DFT (PBE) gives ZnO (space group P63mc) a calculated density of 5.449 g/cm³, a mean nearest-neighbor separation of 2.004 Å, a cell parameter a of 3.277 Å, a unit-cell parameter c of 16.00 Å and a mean distance d_avg of the 4 nearest atoms from the O site of 2.005 Å. Measurements on ZnO (phase not stated) find a density of 5.68 g/cm³ (single crystal, hexagonal, class 6mm).
DFT (PBEsol) gives Ga4AlBAs6 (space group Cm) a calculated density of 5.033 g/cm³, a mean nearest-neighbor separation of 2.324 Å, a cell parameter a of 14.55 Å, a unit cell dimension b of 3.884 Å, a unit-cell parameter c of 9.297 Å and a ∠(a, c) of the conventional cell of 105.8 deg.
DFT (PBE) gives TiMoCo4 (space group F-43m) a calculated density of 8.701 g/cm³, a mean nearest-neighbor separation of 2.469 Å, a cell parameter a of 6.617 Å and a mean distance d_avg of the 16 nearest atoms from the Mo site of 2.775 Å.
DFT (PBE) gives Mg2Hg3SeTe4 (space group R3m, no. 160) a calculated density of 5.957 g/cm³, a mean nearest-neighbor separation of 2.781 Å, a cell parameter a of 4.625 Å, a unit-cell parameter c of 55.97 Å and a mean distance d_avg of the 4 nearest atoms from the Hg site of 2.844 Å.
DFT (PBE) predicts that LiScAs2O7 (space group C2, no. 5) has a calculated density of 3.650 g/cm³, a mean nearest-neighbor separation of 1.775 Å, a cell parameter a of 6.890 Å, a unit cell dimension b of 8.677 Å, a unit-cell parameter c of 4.925 Å and a ∠(a, c) of the conventional cell of 104.2 deg. In experiments on LiScAs2O7 (C2), a = 6.79, b = 8.532, c = 4.845 Å (single crystal, 293 K, single-crystal X-ray diffraction, on the paper's own axes).
r2SCAN meta-GGA gives K2CuF4 (space group P21/c) a calculated density of 3.232 g/cm³, a mean nearest-neighbor separation of 2.099 Å, a unit cell dimension b of 9.963 Å, a unit-cell parameter c of 6.265 Å and a mean distance d_avg of the 7 nearest atoms from the K site of 2.662 Å. Experimentally, K2CuF4 (tetragonal) has a density of 3.31 g/cm³ (298 K, X-ray density).
r2SCAN meta-GGA gives Sr2TiHfO6 (space group P4/mmm, no. 123) a calculated density of 6.399 g/cm³, a mean nearest-neighbor separation of 2.145 Å, a cell parameter a of 5.660 Å, a unit-cell parameter c of 4.031 Å and a mean distance d_avg of the 6 nearest atoms from the Hf site of 2.040 Å.
DFT (PBEsol) predicts that zinc-blende indium phosphide (space group F-43m, no. 216) (-1.2% biaxial strain in the (001) plane) has a calculated density of 4.821 g/cm³, a mean nearest-neighbor separation of 2.536 Å, a shortest P–X distance (X in the first shell) of 2.536 Å, a maximum distance from P to its first-shell neighbors of 2.536 Å and an ε⊥ (normal to the (001) plane) of 1.324 %. As measured, unstrained InP (F-43m) has a density of 4.79 g/cm³ (theoretical density).
PBE+D3(BJ) gives WTiS2Te2 (space group P-6m2, no. 187) a calculated density of 7.408 g/cm³, a mean nearest-neighbor separation of 2.601 Å, a cell parameter a of 3.260 Å, a unit-cell parameter c of 13.42 Å and a mean distance d_avg of the 6 nearest atoms from the Ti site of 2.770 Å.
rev-vdW-DF2 gives Zr4S3SeTe4 (space group P3m1, no. 156) a calculated density of 5.374 g/cm³, a mean nearest-neighbor separation of 2.698 Å, a cell parameter a of 3.811 Å, a unit-cell parameter c of 25.81 Å and a mean distance d_avg of the 6 nearest atoms from the Zr site of 2.754 Å.
r2SCAN+rVV10 predicts that Sn2SeTe3 (space group P3m1, no. 156) has a calculated density of 6.365 g/cm³, a mean nearest-neighbor separation of 2.951 Å, a cell parameter a of 4.051 Å, a unit-cell parameter c of 12.83 Å and a mean distance d_avg of the 6 nearest atoms from the Sn site of 3.047 Å.
DFT (PBEsol) predicts that zirconium silicate (ZrSiO4) (space group Pmn21, no. 31) has a calculated density of 4.944 g/cm³, a mean nearest-neighbor separation of 1.863 Å, a cell parameter a of 2.998 Å, a unit cell dimension b of 9.199 Å, a unit-cell parameter c of 4.464 Å and a mean distance d_avg of the 6 nearest atoms from the Zr site of 2.067 Å. In the lab, ZrSiO4 (zircon, I41/amd) shows a density of 4.6 g/cm³ (298 K).